DFT results

1. ScHfIrCo (F-43m), +1% biaxial strain in the (110) plane: MACE-MPA-0 (machine-learned potential) average volume per atom 16.7 Å^3/atom
2. BiZr (P2₁3, cubic): r2SCAN average volume per atom 24.5 Å^3/atom [measured: BiZr (Cmcm): volume 24.80 Å³/atom (293 K, diffraction)]
3. Ba₂IrO₄ (I4/mmm, tetragonal), ε_biax = +1.6% in the (100) plane: PET-MAD-S 1.6 (machine-learned potential) average volume per atom 15.6 Å^3/atom
4. CuGeSe₂ (R3̄m, rhombohedral): PET-OMAD-S (machine-learned potential) average volume per atom 18.4 Å^3/atom
5. Ge₂MoSi₆W₃ (Pm, monoclinic), [010] axis strained uniaxially by +3%: PBEsol average volume per atom 14.1 Å^3/atom
6. PtSnTi (P6₃/mmc, hexagonal): PBEsol average volume per atom 17.2 Å^3/atom [measured: PtSnTi (F-43m): volume 19.48 Å³/atom (diffraction)]
7. Ta₄W₅ (P3̄m1, trigonal): MS-B86bl average volume per atom 16.5 Å^3/atom
8. AgFe₂SbTe₄ (Aem2, orthorhombic): r2SCAN (remark: not the ground state) average volume per atom 31.7 Å^3/atom